1. epsilon-FeSi (P2₁3, cubic), under biaxial strain of +3% in the (001) plane: DFT (PBEsol) (remark: without LO-TO splitting) highest optical phonon frequency at Γ 462 1/cm; vs measured: unstrained FeSi (cubic B20, P213): highest zone-centre phonon 454 cm⁻¹ (single crystal, 4 K, far-infrared reflectivity)
2. CuPt-ordered In₀.₅Ga₀.₅P: OFR2 E_f -0.4 eV per atom
3. N (P4₂/mnm, tetragonal): HSE06+D3 calculated density 1.107 g cm⁻³, avg. NN distance rNN 1.102 Å, shortest N–X distance (X any atom) 1.102 Å; vs measured: N (solid): density 1.03 g/cm³ (frozen solid)
4. Sn₂O₃ (P2₁/c, monoclinic), under biaxial strain of -1.5% in the (001) plane: DFT (PBEsol) (remark: without LO-TO splitting) highest optical phonon frequency at Γ 635 1/cm
5. Ba₃SnS₄ (Pmm2, orthorhombic), at 2 GPa: HSE12s+SOC computed band gap 1.1 eV
6. Rb₂NaRhI₄Br₂ (C2/m, monoclinic), at 2 GPa: DFT (r2SCAN) static dielectric constant 8
7. Rb₂YScSe₄ (P2/m, monoclinic), +2.4% strain applied along the [001] axis: DFT (r2SCAN) maximum distance from Sc to its first-shell neighbors 2.783 Å, mean lateral strain ε_lat -0.536 %
8. ordered LaMn₂Al₁.₅Ga₀.₅C (I4mm, tetragonal): DFT (PBEsol) magnetic moment 0.2 μ_B/atom
9. ZrIr2 (Cmmm): MACE-MPA-0 (machine-learned potential) cell volume per atom 17 Å³ per atom; vs measured: ZrIr2 (Fd-3m): volume 16.61 Å³/atom (diffraction)
10. K2Mg2AsBi (P4mm): DFT (r2SCAN) cell volume per atom 30 Å³ per atom
11. ZnRhCuSi (F4̄3m, cubic): DFT (PBEsol) (remark: doubtful: the cell is unstable against strain in DFT) elastic tensor component C11 153.7 GPa, elastic tensor component C12 195.2 GPa, elastic tensor component C44 66.57 GPa
12. Fe₂Ni₂Al (R3̄m, rhombohedral): DFT (PBEsol) computed band gap 0.0 eV
13. W₈Hg (I4/mmm, tetragonal), +3.6% strain applied along the [001] axis: CHGNet 0.3.0 (machine-learned potential) cell volume per atom 17 Å³ per atom
14. MoAg₈ (I4/mmm, tetragonal): SevenNet-l3i5 (machine-learned potential) cell volume per atom 18 Å³ per atom
15. hexagonal La2O3 (P-3m1): hybrid DFT (HSE06) computed band gap 5.3 eV; vs measured: band gap 6.0 eV (approximate)
16. LaFe2Ge2 (I4/mmm), -0.8% uniaxial strain along [100]: DFT (r2SCAN) computed band gap 0.0 eV; vs measured: unstrained LaFe2Ge2 (I4/mmm): band gap 0 eV (a metal, no gap)